Pd5CdAs in P4/mmm; r2SCAN+rVV10; mass per unit volume 10.72 g/cm3; energy relative to competing phases -40 meV/atom; cohesive energy of the solid 4.22 eV per atom; total density of states (TDOS) at EF 0.30 per eV per atom
K2Pb2O3 in R32; r²SCAN; cell volume per atom 22.6 Å³ per atom; vs experiment: K2Pb2O3 (I213): volume = 21.31 Å³/atom (diffraction)
demicheleite-(Cl) (bismuth sulfochloride) in Pnma, no. 62; an optimally tuned hybrid (PBE-based, with a spin-orbit correction); theoretical difference between the minimum direct gap and the fundamental gap with the optimally tuned hybrid functional 0.09 eV
Ca2ZnGa2 in Cmcm; r2SCAN, from the optical spectrum; Drude plasma frequency 4.38 eV
cubic Ba2Tl2O3 in I213, no. 199; r²SCAN; magnetic moment 0.00 μB per atom
Ti2GeC MAX phase in P63/mmc; GGA-PBEsol; ρ(300 K) 16.2 micro-ohm cm; vs experiment: resistivity = 30 μΩ cm (211 MAX phase, 300 K)
BaTaO2N in P31; r²SCAN; cell volume per atom 13.9 Å³ per atom
monoclinic Be2BrF3 in C2, no. 5; r²SCAN; mass per unit volume 2.68 g/cm3; energy relative to competing phases 23 meV/atom; cohesive energy of the solid 4.82 eV per atom